A substitutionally disordered alloy of Sn0.938Rh0.062S (Pnma) was studied in r²SCAN+rVV10 (remark: The cell didn't keep the structure that is given, since its layers have bonded to each other (one Rh-S contact between them has closed from 3.23 to 2.38 Å), so its values are those of a distorted form), where its average volume per atom equals 23.8 A^3/atom. Within r2SCAN, Cr2FeNi (Cmm2) is found to have an average volume per atom of 12.1 A^3/atom. Hf2Bi (I4/mmm) was studied in r2SCAN, where its average volume per atom equals 22.8 A^3/atom. Within r²SCAN+rVV10, Ca5Si2Bi2 (Cmce) is found to have an average volume per atom of 28.8 A^3/atom. A substitutionally disordered alloy of MgV0.25Al1.75O4 (Fd-3m) was studied in r²SCAN+U, where its average volume per atom equals 9.6 A^3/atom. Within r²SCAN+rVV10, CaBiF6 (C2/m) is found to have an average volume per atom of 15.6 A^3/atom. Within r2SCAN, BiU2O2 (I4/mmm) is found to have an average volume per atom of 20.4 A^3/atom. Sr6PtAs2N (P2_1/c) was studied in r²SCAN+rVV10, where its average volume per atom equals 29.5 A^3/atom. Within r²SCAN+U, Li3Co2Fe2O8 (P-1) is found to have an average volume per atom of 9.1 A^3/atom. BaAlCr2O8 (P1) was studied in r²SCAN+U, where its average volume per atom equals 14.0 A^3/atom. Within AM05, Co2VGa (Fm-3m) is found to have an average volume per atom of 11.3 A^3/atom. In the lab, Co2VGa (Fm-3m) shows a volume of 12.08 Å³/atom (diffraction). CuPdS4 (P-1) was studied in r²SCAN+rVV10, where its average volume per atom equals 19.1 A^3/atom.